Simulation summary

* Li4CuNBr2 (Immm), Te substituting for Br, 1 in 10: r2SCAN energy of substitution 1.60 eV
* lanthanum yttrium scandium telluride La3Y2ScTe6 (C2/m), neutral v_{Y}, supercell size: 36 atoms, reference: pure elements: r2SCAN formation enthalpy 0.81 eV
* niobium molybdenum nitride Nb3MoN4 (P-6m2), neutral v_{Mo}, 32-atom simulation cell: PBEsol DOS near EF (about ±0.4 eV) 0.311 states/eV per atom
* Mn3Pd7 intermetallic (C2/m): r2SCAN (remark: not the ground state) calculated energy band gap 0.00 eV
* sillimanite (Al2SiO5) (Pnma): HSE06 calculated largest gap near EF 7.081 eV, calculated highest occupied to lowest unoccupied eigenvalue gap 7.081 eV; vs expt.: band gap = 9.1 eV (single crystal, XPS valence edge plus core-level electron energy loss onset)
* ZrPdIn5 intermetallic (P4/mmm), Ni_{Pd}, 16.7% Ni doping: r²SCAN+SOC DOS near EF (about ±0.4 eV) 0.451 states/eV per atom
* SrNi4Sn2, (101) film, about 8 Å thick, with Pt for the outermost Ni: HISS calculated energy band gap 0.00 eV
* Hf3Co intermetallic (Cmcm), neutral v_{Hf} (14-fold site), Co-rich case, periodic cell with 24 atoms: LDA (remark: doubtful: it includes the strain energy of another functional's geometry) formation enthalpy 2.89 eV
* Ba3InSe4Cl (I4/mcm), neutral v_{Ba} (9-fold site), 36-atom simulation cell: LDA (remark: doubtful: the moment doesn't fit the electron count, so bands are partly filled on this k-mesh) total magnetic moment per cell 0.740 μB, largest atomic spin magnetic moment 0.046 μB
* YCuBi2 intermetallic (P4/nmm): mBEEF (remark: doubtful) DOS near EF (about ±0.2 eV) 0.326 states/eV per atom
* nickel cobalt germanide NiCo2Ge2 (P-6m2), Pd_{Ni}, 1/6 substitution: r²SCAN+rVV10 (remark: not the ground state; doubtful: it includes the strain energy of another functional's geometry) energy of substitution 0.85 eV
* Pd3Ag4 intermetallic (Immm), (010) facet, thickness t = 5.9 Å: r2SCAN surface energy 1.37 J m⁻²